Simulation summary

Zr3Sn3N8 in R3m, on the lattice of Zr3Ge3N8 by HSE06@PBE -> calculated minimum direct band gap 1.713 eV
CuAu-ordered In0.5Ga0.5P in P-4m2 by LDA -> atomic volume 22.4 Å^3/atom
CuAuBrI in Pmm2 by GGA-PBEsol -> a 4.209 Å, b 4.261 Å, ρ_calc 7.159 g/cm^3, average nearest-neighbour interatomic distance 2.546 Å, smallest first-neighbour distance of copper 2.465 Å, longest Cu–X distance (X = first-shell neighbor) 2.557 Å
Na4CuPdF8 in P-1, +1.6% equibiaxial strain in (100) by r2SCAN+rVV10 -> net spin moment 0.07 Bohr magnetons per atom
Al6NP5 in C222 by GGA-PBEsol -> heat of formation -0.65 eV atom⁻¹
Ta6Co7 in R-3m, shear strain of +6.75% between the [11-20] and [1-100] directions by EAM (force field) -> E_strained − E_unstrained 11.76 meV atom⁻¹, τ_shear 4.013 GPa
ordered MoVS2.5Se1.5 in P3m1, -1.6% strain applied along the [1-100] axis by PBE+D3(BJ) -> average DOS within approximately ±0.4 eV of the Fermi level 0.282 states/eV per atom, spin polarisation near the Fermi level -16.18 %, highest spin moment of any atom 0.752 Bohr magnetons, E_strained − E_unstrained 2.665 meV atom⁻¹, uniaxial stress (+ tensile, − compressive) -2.925 GPa
ordered AlP0.25As0.5Sb0.25 in R3m, -0.5% strain applied along the [0001] axis by B3LYP -> calculated minimum direct band gap 1.982 eV
delta2-molybdenum mononitride by r²SCAN -> average DOS within approximately ±0.2 eV of the Fermi level 0.451 states/eV per atom, mean Fermi velocity ⟨v_F⟩ 7.186 10⁵ m/s
Ruddlesden-Popper Sr2MnO4, -1% strain applied along the [110] axis by GGA-PBEsol -> atomic volume 12.5 Å^3/atom; vs expt.: unstrained Sr2MnO4 (I4/mmm): volume 12.80 Å³/atom (diffraction)
lead(II) bromide (PbBr2) in Cmce, -0.5% equibiaxial strain in (001) by HSE -> calculated minimum direct band gap 3.455 eV; vs expt.: unstrained PbBr2 (Pnma): band gap 4.1 eV (8 K, two-photon excitation spectroscopy)
Ba3Au2 in R-3 by PBE+D3 -> average DOS within approximately ±0.4 eV of the Fermi level 0.793 states/eV per atom
Fe4Co5Pt in Cmmm, -0.5% strain applied along the [001] axis by PET-OMat-S (machine-learned potential) -> E_strained − E_unstrained 0.105 meV atom⁻¹, uniaxial stress (+ tensile, − compressive) -0.584 GPa
zinc germanium nitride (ZnGeN2) in P3m1 by GGA-PBE -> atomic volume 12.0 Å^3/atom; vs expt.: ZnGeN2 (Pna21): volume 11.40 Å³/atom (diffraction)
MgZnSi2O6 in Pmc21 by GGA-PBE -> ρ_calc 4.737 g/cm^3, average nearest-neighbour interatomic distance 1.850 Å, a 7.034 Å, b 4.855 Å, cell parameter along the c axis 4.965 Å, mean Si-site bond distance (CN = 6) 1.819 Å
InAl3O6 in R3 by r²SCAN (remark: doubtful: it includes the strain energy of another functional's geometry) -> heat of formation -2.94 eV atom⁻¹